When La<sub>2</sub>Mn<sub>2</sub>O<sub>3</sub>Se<sub>2</sub> (space group I4/mmm, No. 139) is calculated with TASK, the calculated energy gap is 2.35 eV. Experimentally, it has an optical gap of 1.38 eV (powder, absorption onset). We ran DFT-r2SCAN on Sn (space group P21/m) (remark: without LO-TO splitting) and found that its highest phonon wavenumber at q = 0 (without LO–TO splitting) is 203 1/cm. As measured, Sn (β-Sn, I41/amd) has a highest zone-centre phonon of 126.6 cm⁻¹ (Γ5 mode, zero-pressure value of fit to pressure data, Raman spectroscopy). We ran SCAN on Hf<sub>2</sub>Ti<sub>2</sub>Al<sub>3</sub> (space group P6/mmm, No. 191) and found that its atomic volume is 17.6 Å³ per atom. When CsCuC<sub>2</sub> (space group P4<sub>2</sub>/mmc, No. 131) (uniaxial [110] strain of -0.75%) is calculated with DFT-PBEsol, the atomic volume is 27.2 Å³ per atom. We ran DFT-HSE06 on PtB (space group Cmcm, No. 63) (lattice fixed to that of NiB) and found that its calculated energy gap is 0.00 eV. When RbKCdO<sub>2</sub> (space group I4mm, No. 107) is calculated with DFT-PBEsol, the CBM effective mass is 0.66 m0. We ran r²SCAN+SOC on Cu<sub>5</sub>Al (space group P-62m, No. 189) and found that its atomic volume is 11.8 Å³ per atom. We ran DFT-PBEsol on La2NiRhGe6 (space group Amm2) and found that its near-Fermi-level density of states (DOS, window half-width ≈ 0.4 eV) is 0.327 states/eV per atom, its G<sub>Hill</sub> is 50.03 GPa, its Young's modulus E in the Hill approximation is 129.6 GPa, its highest Gamma-point phonon wavenumber of the calculated cell is 270.4 1/cm, its mixing energy relative to LaRhGe<sub>3</sub> and LaNiGe<sub>3</sub> in the I4mm structure is -1.475 meV/atom and its Poisson's ratio (Voigt–Reuss–Hill average) is 0.295. We ran PET-OMat-S (machine-learned potential) on Mg2CdP2 (space group P3m1) and found that its G<sub>Hill</sub> is 21.55 GPa, its Young's modulus E in the Hill approximation is 58.04 GPa, its single-crystal elastic constant C11 is 107.0 GPa, its single-crystal elastic constant C12 is 55.87 GPa, its single-crystal elastic constant C13 is 35.82 GPa and its single-crystal elastic constant C33 is 100.7 GPa. We ran PET-MAD-S 1.6 (machine-learned potential) on AgAuAl<sub>2</sub>O<sub>4</sub> (space group P-6m2, No. 187) (remark: without LO-TO splitting) and found that its highest phonon wavenumber at q = 0 (without LO–TO splitting) is 757 1/cm. When alpha-SnO (space group P4/nmm, No. 129) is calculated with HSE06+D3(BJ), the calculated energy gap is 0.00 eV. As measured, it has a band gap of 0.7 eV (indirect, optical absorption). We ran PET-OMat-S (machine-learned potential) on Li<sub>3</sub>PO<sub>4</sub> (space group I-42m, No. 121) (remark: without LO-TO splitting) and found that its highest phonon wavenumber at q = 0 (without LO–TO splitting) is 964 1/cm. Measurements on Li3PO4 (Pnma) find a highest zone-centre phonon of 1153 cm⁻¹ (powder, infrared absorption). We ran DD-r²SCANH on LaBiO2Se (space group P21/m) and found that its calculated energy gap is 3.52 eV. When CdZn<sub>3</sub>S<sub>2</sub>Se<sub>2</sub> (space group Amm2, No. 38) (lattice fixed to that of MgZn<sub>3</sub>S<sub>2</sub>Se<sub>2</sub>) is calculated with DFT-r2SCAN, the min. optical phonon freq. at Γ (imag. as negative) is 39.48 1/cm, the average ε<sub>∞</sub> is 5.955 and the polarization-averaged long-wavelength refractive index is 2.440. When CuAu<sub>2</sub>In<sub>4</sub> (space group R-3m, No. 166) is calculated with DFT-PBEsol, the heat of formation is -0.16 eV atom⁻¹. When In<sub>4</sub>N<sub>3</sub>P (space group Cm, No. 8) is calculated with AM05 (remark: doubtful: it includes the strain energy of another functional's geometry), the heat of formation is 0.02 eV atom⁻¹. When Cd6SSe2Te3 (space group Pm) is calculated with DFT-HSE06, the calculated energy gap is 1.29 eV. When NbAs (space group I41md) (-1% biaxial strain in the (110) plane) is calculated with DFT-r2SCAN, the atomic volume is 17.3 Å³ per atom. In the lab, unstrained NbAs (I41md) shows a volume of 17.39 Å³/atom (diffraction). We ran DFT-PBEsol on PdCu<sub>3</sub> (space group Cmcm, No. 63) and found that its near-Fermi-level density of states (DOS, window half-width ≈ 0.2 eV) is 0.343 states/eV per atom. We ran HISS on rock-salt ScP (remark: without LO-TO splitting) and found that its highest phonon wavenumber at q = 0 (without LO–TO splitting) is 304 1/cm. We ran DFT-PBEsol on LiCuInGaTe4 (space group I-4) and found that its CBM effective mass is 0.10 m0. When Hf<sub>2</sub>Zr<sub>2</sub>CN (space group Cmmm, No. 65) is calculated with PET-OMAD-S (machine-learned potential), the min. optical phonon freq. at Γ (imag. as negative) is -138.5 1/cm. We ran r²SCAN+rVV10 on TiMoReS<sub>6</sub> (space group Cm, No. 8) and found that its atomic volume is 18.1 Å³ per atom. We ran DFT-PBEsol on Fr<sub>2</sub>MoCuI<sub>6</sub> (space group Fm-3m, No. 225) (P = 1 GPa) (remark: not the ground state) and found that its atomic volume is 34.7 Å³ per atom. When CuPd2 (space group I4/mmm) is calculated with DFT-r2SCAN (remark: without LO-TO splitting), the highest phonon wavenumber at q = 0 (without LO–TO splitting) is 223 1/cm. We ran DFT-HSE06 on PdAu<sub>2</sub>In (space group I-4m2, No. 119) and found that its heat of formation is -0.36 eV atom⁻¹. We ran r²SCAN+D3(BJ) on VTaCSe2 (space group P3m1) (+0.75% biaxial strain in the (11-20) plane) and found that its atomic volume is 16.2 Å³ per atom. When NaC<sub>2</sub>O<sub>2</sub> (space group C2/m, No. 12) is calculated with OFR2, the CBM effective mass is 2.56 m0. When MgZn3Se4 (space group P-43m) is calculated with DFT-HSE06, the CBM effective mass is 0.15 m0. When B31 NiSi (uniaxial [001] strain of -1%) is calculated with AM05, the near-Fermi-level density of states (DOS, window half-width ≈ 0.2 eV) is 0.239 states/eV per atom, the strain energy per atom is 0.553 meV/atom and the stress along the uniaxial loading direction (positive for tension) is -1.336 GPa. We ran HSE06+D3 on Y<sub>2</sub>Cl<sub>2</sub>IBr<sub>3</sub> (space group P1, No. 1) and found that its ρ<sub>calc</sub> is 3.428 g cm⁻³, its nearest-neighbor distance averaged over all atoms is 2.744 Å, its cell parameter a is 7.125 Å, its b is 6.996 Å, its c-axis lattice parameter is 7.147 Å and its average distance d<sub>avg</sub> from Br to the 2 nearest atoms is 2.797 Å. We ran r²SCAN+D3(BJ)-ATM on Cd4SSeTe2 (space group Cm) and found that its CBM effective mass is 0.10 m0.